Simulation summary

Experiment gives Ca3WO6 (P21/c) a = 5.54, b = 5.79 Å (powder XRD, on the paper's own axes). When double perovskite tricalcium tungstate is calculated with DFT (LDA), the unit-cell parameter a is 5.435 Å, the cell length b is 5.738 Å, the cell parameter along the c axis is 9.518 Å and the ∠(a, c) is 124.38 deg. In experiments on HoMnO3 (P63cm), a = 6.142, c = 11.42 Å (hexagonal). We ran MS2 on HoMnO3 (P63cm) and found that its unit-cell parameter a is 6.053 Å and its cell parameter along the c axis is 11.403 Å. When CsPbI2Br (Pnma) is calculated with B3LYP, the unit-cell parameter a is 9.241 Å, the cell length b is 11.974 Å and the cell parameter along the c axis is 8.915 Å. When Ag6Mo10O33 (P-1) is calculated with DFT-PBE (remark: it relaxed far from the starting structure), the unit-cell parameter a is 7.571 Å, the cell length b is 9.036 Å, the cell parameter along the c axis is 11.734 Å, the unit cell angle ∠(b, c) is 73.57 deg, the ∠(a, c) is 75.67 deg and the interaxial angle gamma is 72.33 deg. Experiment gives FeF2 (P42/mnm) a = 4.696, c = 3.308 Å (rutile, single crystal, 298 K, single-crystal X-ray diffraction). When rutile FeF2 (P42/mnm) is calculated with rVV10, the unit-cell parameter a is 4.693 Å and the cell parameter along the c axis is 3.366 Å. Experimentally, HgIn2Te4 (I-42m) has a = 6.186, c = 12.37 Å (defect stannite). When HgIn2Te4 (I-42m) is calculated with rev-vdW-DF2, the unit-cell parameter a is 6.247 Å and the cell parameter along the c axis is 12.688 Å. We ran vdW-DF3-opt2 on Ba2CuTeO6 (C2/m) and found that its unit-cell parameter a is 10.297 Å, its cell length b is 5.716 Å, its cell parameter along the c axis is 10.191 Å and its ∠(a, c) is 107.55 deg. In the lab, Fe4Al13 (C2/m) shows a = 15.495, b = 8.084, c = 12.491 Å (monoclinic, powder XRD, on the paper's own axes). When θ-Fe4Al13 (C2/m) is calculated with BEEF-vdW, the unit-cell parameter a is 15.437 Å, the cell length b is 8.015 Å, the cell parameter along the c axis is 12.418 Å and the ∠(a, c) is 107.70 deg. In the lab, YNiC2 (Amm2) shows a = 3.573, b = 4.508, c = 6.035 Å (orthorhombic CeNiC2-type, Amm2 setting, powder XRD, on the paper's own axes). We ran DFT-HSE06 on YNiC2 (Amm2) and found that its unit-cell parameter a is 3.585 Å, its cell length b is 4.469 Å and its cell parameter along the c axis is 5.994 Å. In the lab, BeO (P63mc) shows a = 2.69, c = 4.37 Å (hexagonal). When wurtzite beryllium monoxide is calculated with DFT-PBE, the unit-cell parameter a is 2.716 Å and the cell parameter along the c axis is 4.411 Å. Experiment gives LiCrGe2O6 (P21/c) a = 9.792, b = 8.715, c = 5.335 Å (monoclinic pyroxene, low-temperature, 2 K, neutron powder diffraction, on the paper's own axes). We ran BEEF-vdW on LiCrGe2O6 (P21/c) and found that its unit-cell parameter a is 9.692 Å, its cell length b is 8.844 Å, its cell parameter along the c axis is 5.420 Å and its ∠(a, c) is 102.90 deg. When Mg48Si34O85(OH)62 (Pm) is calculated with DFT-PBEsol (remark: it relaxed far from the starting structure), the unit-cell parameter a is 7.240 Å, the cell length b is 9.256 Å, the cell parameter along the c axis is 43.487 Å and the ∠(a, c) is 91.02 deg. Experiment gives Bi2Fe4O9 (Pbam) a = 7.975, b = 8.441, c = 6.004 Å (orthorhombic Pbam, 200 K, neutron powder diffraction, on the paper's own axes). We ran HSEsol on mullite-type Bi2Fe4O9 and found that its unit-cell parameter a is 7.943 Å, its cell length b is 8.373 Å and its cell parameter along the c axis is 5.970 Å. We ran AM05 on Rb2In2(Te4O10)(TeO3)2 (P-1) and found that its unit-cell parameter a is 5.808 Å, its cell length b is 7.697 Å, its cell parameter along the c axis is 11.159 Å, its unit cell angle ∠(b, c) is 78.82 deg, its ∠(a, c) is 89.81 deg and its interaxial angle gamma is 72.58 deg. Experimentally, Nd2Te3 (Pnma) has a = 12.186, b = 4.387, c = 11.869 Å (153 K, diffraction, on the paper's own axes). We ran SCAN on dineodymium tritelluride (Pnma) and found that its unit-cell parameter a is 12.332 Å, its cell length b is 4.427 Å and its cell parameter along the c axis is 12.024 Å. In experiments on EuVO4 (I41/amd), a = 7.236, c = 6.366 Å (powder XRD at ambient conditions). When zircon-type europium(III) vanadate is calculated with DFT-PBE, the unit-cell parameter a is 7.339 Å and the cell parameter along the c axis is 6.412 Å. Experiment gives BiCuOSe (P4/nmm) a = 3.921, c = 8.913 Å (298 K). When bismuth copper selenium oxide (P4/nmm) is calculated with SCAN, the unit-cell parameter a is 3.907 Å and the cell parameter along the c axis is 9.036 Å. We ran r2SCAN0 on BeAl6O10 (P21/c) and found that its unit-cell parameter a is 8.864 Å, its cell length b is 13.726 Å, its cell parameter along the c axis is 9.489 Å and its ∠(a, c) is 90.03 deg. As measured, CrB (Cmcm) has a = 2.967, b = 7.868, c = 2.931 Å (Guinier-Hägg X-ray diffraction, on the paper's own axes). We ran SCAN on orthorhombic chromium monoboride and found that its unit-cell parameter a is 2.902 Å, its cell length b is 7.807 Å and its cell parameter along the c axis is 2.907 Å. In experiments on BaS (Fm-3m), a = 6.38 Å (cF8). We ran BEEF-vdW on rock salt barium monosulfide and found that its unit-cell parameter a is 6.462 Å. In the lab, NiSO4 (Cmcm) shows a = 5.155, b = 7.842, c = 6.338 Å (diffraction, on the paper's own axes). We ran rev-vdW-DF2 on NiSO4 (Cmcm) and found that its unit-cell parameter a is 5.191 Å, its cell length b is 7.846 Å and its cell parameter along the c axis is 6.279 Å. As measured, Hf3Si2 (P4/mbm) has a = 6.988, c = 3.675 Å (X-ray diffraction). We ran rev-vdW-DF2 on Hf3Si2 (P4/mbm) and found that its unit-cell parameter a is 7.010 Å and its cell parameter along the c axis is 3.633 Å. Experimentally, SbF3 (Ama2) has a = 7.26, b = 7.46, c = 4.95 Å (single crystal, single-crystal diffraction, on the paper's own axes). When Swarts reagent (Ama2) is calculated with PBE0, the unit-cell parameter a is 7.165 Å, the cell length b is 7.725 Å and the cell parameter along the c axis is 5.153 Å. Experiment gives V2C (Pbcn) a = 4.567, b = 5.744, c = 5.026 Å (diffraction, on the paper's own axes). We ran revPBE on zeta-Fe2N-type vanadium hemicarbide and found that its unit-cell parameter a is 4.568 Å, its cell length b is 5.756 Å and its cell parameter along the c axis is 5.051 Å. In the lab, Cu3SbSe3 (Pnma) shows a = 7.981, b = 10.604, c = 6.834 Å (powder, X-ray diffraction, on the paper's own axes). When bytízite (Cu3SbSe3) is calculated with revPBE+D3 (remark: it relaxed far from the starting structure), the unit-cell parameter a is 7.695 Å, the cell length b is 10.245 Å and the cell parameter along the c axis is 6.562 Å. Experiment gives YB6 (Pm-3m) a = 4.1 Å (CaB6 type, polycrystal, Y-rich phase boundary). When yttrium hexaboride (Pm-3m) is calculated with SCAN, the unit-cell parameter a is 4.081 Å. In experiments on Be2C (Fm-3m), a = 4.34 Å (CaF2 type). We ran rev-vdW-DF2 on diberyllium carbide (Fm-3m) and found that its unit-cell parameter a is 4.320 Å. Experimentally, In2O3 (Ia-3) has a = 10.14 Å (cubic). When bixbyite In2O3 (Ia-3) is calculated with DFT-r2SCAN, the unit-cell parameter a is 10.159 Å. Experimentally, GdFeO3 (Pnma) has a = 5.608, b = 7.668, c = 5.349 Å (powder XRD, on the paper's own axes). We ran B3LYP on gadolinium ferrite (Pnma) and found that its unit-cell parameter a is 5.665 Å, its cell length b is 7.738 Å and its cell parameter along the c axis is 5.389 Å. As measured, CsH (Fm-3m) has a = 6.39 Å (powder, 300 K). We ran LAK on rock salt caesium hydride and found that its unit-cell parameter a is 6.369 Å. When orthophosphoric acid (P21/c) is calculated with DFT-r2SCAN, the unit-cell parameter a is 5.761 Å, the cell length b is 4.787 Å, the cell parameter along the c axis is 11.660 Å and the ∠(a, c) is 95.75 deg. As measured, ScN (Fm-3m) has a = 4.509 Å (diffraction). When rock salt scandium(III) nitride is calculated with revPBE, the unit-cell parameter a is 4.536 Å.